compound & space group & functional & remark & net magnetization [μ_B/atom] & expt. \\
\hline
VNi8 & I4/mmm & r²SCAN & - & 0.32 & - \\
Co$_{3}$Mn & Pm$\bar{3}$m & LDA & - & 0.37 & Co0.75Mn0.25 (alloy, Fm-3m): saturation moment per atom = 0.5 μB (magnetisation) \\
Mn$_{3}$Pt$_{2}$ & P4/mmm & r²SCAN & not the ground state & 2.58 & - \\
FGdSe & P4/nmm & HSE06 & - & 2.33 & - \\